{"compound": "CdZnS2", "space_group": "R3m", "method": "PBEsol", "second-order elastic constant C33 [GPa]": 122.2, "second-order elastic constant C44 [GPa]": 20.72, "Voigt-Reuss-Hill Poisson ratio ν_VRH": 0.343, "isotropic aggregate V_P [km s⁻¹]": 4.656, "S-wave velocity of the polycrystalline material [km s⁻¹]": 2.278, "elastic-constant Debye temperature T_D [K]": 272.1}
{"compound": "tetragonal Nb3Al5", "space_group": "P4/mmm", "method": "PBEsol", "second-order elastic constant C33 [GPa]": 198.6, "second-order elastic constant C44 [GPa]": 100.6, "Voigt-Reuss-Hill Poisson ratio ν_VRH": 0.310}
{"compound": "alpha-alane (AlH3)", "method": "PBEsol", "second-order elastic constant C33 [GPa]": 124.3, "second-order elastic constant C44 [GPa]": 57.85, "isotropic aggregate V_P [km s⁻¹]": 8.091, "S-wave velocity of the polycrystalline material [km s⁻¹]": 5.534, "elastic-constant Debye temperature T_D [K]": 898.4}
{"compound": "rutile IrO2", "system": "9 GPa", "method": "PBEsol", "second-order elastic constant C33 [GPa]": 737.5, "second-order elastic constant C44 [GPa]": 108.9, "Voigt-Reuss-Hill Poisson ratio ν_VRH": 0.373}
{"compound": "trigonal Hf2NbCN2", "space_group": "P3m1", "method": "PBEsol", "second-order elastic constant C33 [GPa]": 475.3, "second-order elastic constant C44 [GPa]": 216.8, "intraband plasma frequency ω_p (isotropic average) [eV]": 6.660, "intraband plasma frequency ω_p (E ∥ ab) [eV]": 7.001, "Drude plasma energy ħω_p along the c axis [eV]": 5.919, "orientation-averaged ρλ product [10⁻¹⁶ Ω m²]": 9.088}
{"compound": "CdZnSe2", "space_group": "P3m1", "method": "PBEsol", "second-order elastic constant C33 [GPa]": 104.5, "second-order elastic constant C44 [GPa]": 16.93, "Voigt-Reuss-Hill Poisson ratio ν_VRH": 0.344, "isotropic aggregate V_P [km s⁻¹]": 3.868, "S-wave velocity of the polycrystalline material [km s⁻¹]": 1.885, "elastic-constant Debye temperature T_D [K]": 215.0}
{"compound": "CuPt-ordered InGaP2", "space_group": "R3m", "method": "PBEsol", "second-order elastic constant C33 [GPa]": 148.9, "second-order elastic constant C44 [GPa]": 35.60, "Voigt-Reuss-Hill Poisson ratio ν_VRH": 0.269, "Vickers hardness H_V from an empirical formula [GPa]": 6.035, "isotropic aggregate V_P [km s⁻¹]": 5.301, "S-wave velocity of the polycrystalline material [km s⁻¹]": 2.978}
{"compound": "hexagonal YSeH", "space_group": "P-6m2", "method": "PBEsol", "second-order elastic constant C33 [GPa]": 191.7, "second-order elastic constant C44 [GPa]": 72.28, "Voigt-Reuss-Hill Poisson ratio ν_VRH": 0.191, "isotropic aggregate V_P [km s⁻¹]": 5.622, "S-wave velocity of the polycrystalline material [km s⁻¹]": 3.475, "elastic-constant Debye temperature T_D [K]": 453.0}
{"compound": "Zn2SSe", "space_group": "P-4m2", "system": "-1% biaxial strain in the (001) plane", "method": "PBEsol", "second-order elastic constant C33 [GPa]": 104.2, "second-order elastic constant C44 [GPa]": 42.86, "strain-induced change in total energy [meV/atom]": 1.436, "mean in-plane stress (negative in compression) [GPa]": -0.942, "Voigt-Reuss-Hill Poisson ratio ν_VRH": 0.317, "isotropic aggregate V_P [km s⁻¹]": 4.883}
{"compound": "zhangpeishanite (BaFCl)", "method": "PBEsol", "second-order elastic constant C33 [GPa]": 67.47, "second-order elastic constant C44 [GPa]": 20.12, "Voigt-Reuss-Hill Poisson ratio ν_VRH": 0.314, "isotropic aggregate V_P [km s⁻¹]": 4.007, "S-wave velocity of the polycrystalline material [km s⁻¹]": 2.088, "elastic-constant Debye temperature T_D [K]": 245.5, "experiment": "C33 = 65.6 GPa (sound velocities), C44 = 20.4 GPa (sound velocities)"}
{"compound": "α-GeTe", "space_group": "R3m", "system": "at 0.5 GPa", "method": "PBEsol", "second-order elastic constant C33 [GPa]": 61.11, "second-order elastic constant C44 [GPa]": 44.72, "Voigt-Reuss-Hill Poisson ratio ν_VRH": 0.201, "isotropic aggregate V_P [km s⁻¹]": 3.822, "S-wave velocity of the polycrystalline material [km s⁻¹]": 2.337, "elastic-constant Debye temperature T_D [K]": 259.7, "experiment": "GeTe (R3m) at ambient pressure: Poisson's ratio = 0.27 (resonant ultrasound spectroscopy at room temperature), longitudinal speed of sound = 3.3 km/s (polycrystal, resonant ultrasound spectroscopy), transverse speed of sound = 1.8 km/s (polycrystal, resonant ultrasound spectroscopy), Debye temperature = 166 K (calorimetric, from liquid-helium-range heat capacity)"}
{"compound": "SrHgO2", "space_group": "R-3m", "system": "+0.75% biaxial strain in the (0001) plane", "method": "PBEsol", "second-order elastic constant C33 [GPa]": 185.7, "second-order elastic constant C44 [GPa]": 5.85, "strain-induced change in total energy [meV/atom]": 0.522, "mean in-plane stress (negative in compression) [GPa]": 0.632, "Voigt-Reuss-Hill Poisson ratio ν_VRH": 0.380}
{"compound": "trigonal InAlN2", "space_group": "P3m1", "method": "PBEsol", "second-order elastic constant C33 [GPa]": 333.1, "second-order elastic constant C44 [GPa]": 62.34, "Voigt-Reuss-Hill Poisson ratio ν_VRH": 0.297, "Vickers hardness H_V from an empirical formula [GPa]": 11.47, "isotropic aggregate V_P [km s⁻¹]": 6.945, "S-wave velocity of the polycrystalline material [km s⁻¹]": 3.729}
{"compound": "rhombohedral TaVMoC2", "space_group": "R3m", "method": "r2SCAN", "second-order elastic constant C33 [GPa]": 465.9, "second-order elastic constant C44 [GPa]": 140.7, "intraband plasma frequency ω_p (isotropic average) [eV]": 5.642, "intraband plasma frequency ω_p (E ∥ ab) [eV]": 5.324, "Drude plasma energy ħω_p along the c axis [eV]": 6.231, "orientation-averaged ρλ product [10⁻¹⁶ Ω m²]": 7.918}
{"compound": "trigonal NbTa2C3", "space_group": "P-3m1", "method": "PBEsol", "second-order elastic constant C33 [GPa]": 579.3, "second-order elastic constant C44 [GPa]": 269.3, "intraband plasma frequency ω_p (isotropic average) [eV]": 7.541, "intraband plasma frequency ω_p (E ∥ ab) [eV]": 7.576, "Drude plasma energy ħω_p along the c axis [eV]": 7.470, "orientation-averaged ρλ product [10⁻¹⁶ Ω m²]": 7.426}
{"compound": "trigonal Mo2TaC2N", "space_group": "P-3m1", "method": "PBEsol", "second-order elastic constant C33 [GPa]": 486.5, "second-order elastic constant C44 [GPa]": 138.3, "intraband plasma frequency ω_p (isotropic average) [eV]": 6.009, "intraband plasma frequency ω_p (E ∥ ab) [eV]": 6.702, "Drude plasma energy ħω_p along the c axis [eV]": 4.302, "orientation-averaged ρλ product [10⁻¹⁶ Ω m²]": 7.774}
{"compound": "LuBi2O4I", "space_group": "P4/mmm", "method": "PBEsol", "second-order elastic constant C33 [GPa]": 87.53, "second-order elastic constant C44 [GPa]": 31.70, "Voigt-Reuss-Hill Poisson ratio ν_VRH": 0.260, "isotropic aggregate V_P [km s⁻¹]": 3.824, "S-wave velocity of the polycrystalline material [km s⁻¹]": 2.178, "elastic-constant Debye temperature T_D [K]": 276.4}
{"compound": "Zr2VN3", "space_group": "P-3m1", "method": "r2SCAN", "remark": "doubtful", "second-order elastic constant C33 [GPa]": 441.4, "second-order elastic constant C44 [GPa]": 187.2, "intraband plasma frequency ω_p (isotropic average) [eV]": 5.612, "intraband plasma frequency ω_p (E ∥ ab) [eV]": 5.605, "Drude plasma energy ħω_p along the c axis [eV]": 5.625, "orientation-averaged ρλ product [10⁻¹⁶ Ω m²]": 8.602}
{"compound": "tetragonal AlB2N3", "space_group": "I-4m2", "method": "PBEsol", "second-order elastic constant C33 [GPa]": 606.4, "second-order elastic constant C44 [GPa]": 240.0, "Voigt-Reuss-Hill Poisson ratio ν_VRH": 0.205, "Vickers hardness H_V from an empirical formula [GPa]": 33.49, "isotropic aggregate V_P [km s⁻¹]": 13.17, "S-wave velocity of the polycrystalline material [km s⁻¹]": 8.023}
{"compound": "trigonal MoWC2", "space_group": "P-3m1", "method": "PBEsol", "second-order elastic constant C33 [GPa]": 860.4, "second-order elastic constant C44 [GPa]": 329.1, "Voigt-Reuss-Hill Poisson ratio ν_VRH": 0.238, "isotropic aggregate V_P [km s⁻¹]": 7.605, "S-wave velocity of the polycrystalline material [km s⁻¹]": 4.461, "elastic-constant Debye temperature T_D [K]": 675.9}
{"compound": "trigonal CdZnSSe", "space_group": "P3m1", "method": "PBEsol", "second-order elastic constant C33 [GPa]": 117.7, "second-order elastic constant C44 [GPa]": 18.07, "Voigt-Reuss-Hill Poisson ratio ν_VRH": 0.344, "isotropic aggregate V_P [km s⁻¹]": 4.159, "S-wave velocity of the polycrystalline material [km s⁻¹]": 2.030, "elastic-constant Debye temperature T_D [K]": 237.1}
{"compound": "B4 ZnO", "system": "12 GPa", "method": "PBEsol", "second-order elastic constant C33 [GPa]": 252.0, "second-order elastic constant C44 [GPa]": 25.86, "Voigt-Reuss-Hill Poisson ratio ν_VRH": 0.432, "isotropic aggregate V_P [km s⁻¹]": 6.204, "S-wave velocity of the polycrystalline material [km s⁻¹]": 2.151, "elastic-constant Debye temperature T_D [K]": 327.4, "experiment": "ZnO (P63mc) at ambient pressure: C33 = 210.9 GPa (single crystal), C44 = 42.47 GPa (single crystal, 300 K), Poisson's ratio = 0.345 (isotropic average of measured elastic constants), longitudinal speed of sound = 6.33 km/s, transverse speed of sound = 2.86 km/s (298 K); ZnO (wurtzite, P63mc) at ambient pressure: Debye temperature = 416 K (calorimetric, low-temperature limit)"}
{"compound": "rhombohedral TlBiTe2", "space_group": "R-3m", "method": "PBEsol", "second-order elastic constant C33 [GPa]": 43.48, "second-order elastic constant C44 [GPa]": 33.02, "Voigt-Reuss-Hill Poisson ratio ν_VRH": 0.251, "isotropic aggregate V_P [km s⁻¹]": 2.768, "S-wave velocity of the polycrystalline material [km s⁻¹]": 1.596, "elastic-constant Debye temperature T_D [K]": 163.2}
{"compound": "3R-WSe2", "method": "rev-vdW-DF2", "second-order elastic constant C33 [GPa]": 43.83, "second-order elastic constant C44 [GPa]": 14.93, "Voigt-Reuss-Hill Poisson ratio ν_VRH": 0.214}